First-principles data

[PBEsol] Sr2MnMoO6 (Fm-3m, No. 225), at 2 GPa: lattice constant a = 7.680 Å, mass per unit volume = 6.189 g cm⁻³, average nearest-neighbour interatomic distance = 2.063 Å, average Mn-site bond length (6 nearest neighbors) = 1.894 Å [lab value: Sr2MnMoO6 ((NH4)3FeF6 type, Fm-3m) at ambient pressure: a = 7.98 Å, density 5.516 g/cm³ (X-ray density)]
[vdW-DF] ordered Si0.5Ge0.125Sn0.375 (P2, No. 3) (remark: doubtful: it includes the strain energy of another functional's geometry): formation energy per atom = 0.19 eV/atom
[PBE] scheelite-type CaWO4: average volume per atom = 13.6 Å3/atom [lab value: volume 13.02 Å³/atom (298 K, diffraction)]
[PBEsol] MnFePtNi (Pmmm, No. 47), uniaxial strain ε = -3% along [001]: average volume per atom = 12.2 Å3/atom
[PET-OMAD-S (machine-learned potential)] B2 RuSi: formation energy per atom = -0.72 eV/atom [lab value: RuSi (phase not stated): formation enthalpy -67 kJ/mol (298 K)]
[MACE-MPA-0 (machine-learned potential)] ε-Ag2V4O11, uniaxial strain ε = +1.5% along [001]: strain energy = 0.436 meV atom⁻¹, uniaxial stress (tension positive) = 0.690 GPa
[PBEsol] Cs4Au6S5 (P31m, No. 157), uniaxial strain ε = +0.5% along [0001]: lattice constant a = 10.22 Å, lattice constant c = 5.350 Å, mass per unit volume = 6.428 g cm⁻³, average nearest-neighbour interatomic distance = 2.621 Å, shortest S nearest-neighbour distance = 2.298 Å, maximum first-shell bond length around sulfur = 2.305 Å [lab value: unstrained Cs4Au6S5 (P31m): a = 10.243 Å (single crystal, single-crystal X-ray diffraction)]
[PBEsol+D3] Sn4S5Se3, sheet, +4.8% biaxial strain in its plane: calculated lowest direct bandgap = 1.212 eV
[GFN1-xTB (tight binding)] Mo3AgS3 (P63/m): average volume per atom = 18.2 Å3/atom
[MACE-MPA-0 (machine-learned potential)] ordered YIn0.5Ga2.5 (I4/mmm, No. 139), in the unit cell of Y2Al5In: elastic tensor component C44 = 44.72 GPa, Poisson's ratio (Voigt–Reuss–Hill average) = 0.251, polycrystalline longitudinal sound velocity = 4.255 km s⁻¹, speed of sound (shear waves, polycrystal) = 2.455 km s⁻¹, Debye temperature Θ_D from the average sound velocity = 297.3 K
[PBEsol] spinel CdIn2O4 (Fd-3m), -0.75% biaxial strain in the (001) plane: mass per unit volume = 7.008 g cm⁻³, average nearest-neighbour interatomic distance = 2.177 Å, shortest Cd nearest-neighbour distance = 2.191 Å, maximum first-shell bond length around cadmium = 2.191 Å, strain perpendicular to the (001) plane = 1.034 % [lab value: unstrained CdIn2O4 (spinel, Fd-3m): density 6.92 g/cm³ (powder)]
[PBE] SnNiBr4, 2D sheet: maximum atom-resolved spin moment = 1.411 μB